Computed values

At the PBEsol level, monoclinic TaNbIr$_{10}$ (C2/m) shows a formation energy of -0.39 eV atom⁻¹. According to HSE06+D3(BJ), C14H12F12I2N2 (P-1) (at 4 GPa) (remark: doubtful) has an electron band mass of 7.55 m0. According to PET-OMat-S (machine-learned potential), tetragonal V$_5$WRu$_4$ (P4/mmm) has a single-crystal elastic constant C44 of 93.63 GPa, a Poisson's ratio (Voigt–Reuss–Hill average) of 0.329, a longitudinal acoustic velocity (polycrystalline average) of 5.884 km/s, a polycrystalline shear wave velocity of 2.974 km/s and a θ$_D$ from elastic constants of 413.7 K. According to r2SCAN+SOC, Zr2V2C3N (R-3m) has a formation energy of -0.98 eV atom⁻¹. As measured, BaZr0.5Sn0.5O3 (alloy, Pm-3m) has a band gap of 4.2 eV (UV-vis diffuse reflectance at room temperature). At the SCAN level, Ba2ZrSnO6 (P4/mmm) shows a theoretical energy gap of 2.96 eV. According to PBE+U, Cd3FeGe2O8 (Pmc21) has a lattice parameter along the a axis of 6.578 Å, a b lattice parameter of 5.251 Å and a unit-cell edge length c of 11.13 Å. When VSi2 (P6222) is measured, the volume is 12.82 Å³/atom (diffraction). According to r2SCAN, C40 VSi$_2$ (P6$_2$22) has a volume of 12.5 Å³ per atom. At the r2SCAN level, triclinic Ir$_2$RhSe$_8$ (P$\bar{1}$) shows a DOS within ~0.4 eV of E$_F$ of 0.354 states/eV per atom.